First-principles data

At the PET-OMat-S (machine-learned potential) level, hexagonal GaMn₃ (at p = 4 GPa) (remark: not the ground state) shows a volume of 11.5 Å³/atom.

At the MACE-MPA-0 (machine-learned potential) level, FeCo₂Ge (iron cobalt germanide) (No. 123) (+1.6% biaxial strain parallel to (001)) shows a volume of 11.8 Å³/atom.

According to r²SCAN, NbGeW2Si2 (Amm2) has a volume of 15.0 Å³/atom.

At the LDA level, quaternary Heusler CrFeCoGe (F-43m) shows a volume of 10.9 Å³/atom.

At the r²SCAN level, Ag₂Au₂BaSe₈Sn₂Sr (No. 3) (-2% biaxial strain parallel to (001)) shows a volume of 28.4 Å³/atom.

At the MACE-MPA-0 (machine-learned potential) level, As₂CuO₆Pt (No. 146) shows a volume of 13.7 Å³/atom.

At the GGA-PBEsol level, MnFe5Tl4 (P4/mmm) shows a volume of 15.6 Å³/atom.

At the GGA-PBEsol level, B2 NiMn (Pm-3m) shows a volume of 11.8 Å³/atom. In experiments on it, the volume is 13.23 Å³/atom (diffraction).

At the GGA-PBEsol level, RaPbCl6 (R-3) shows a volume of 27.0 Å³/atom.

According to LAK, Mg2PN3 (Cmc21) has a volume of 10.8 Å³/atom. When it is measured, the volume is 10.87 Å³/atom (diffraction).

According to LDA, Ag₃AuS₂ (silver gold sulfide) (No. 155) has a volume of 21.8 Å³/atom. In the lab, Ag3AuS2 (P4132) shows a volume of 19.13 Å³/atom (diffraction).

At the MS1 level, ReCo3 (P63/mmc) (remark: doubtful) shows a volume of 11.1 Å³/atom.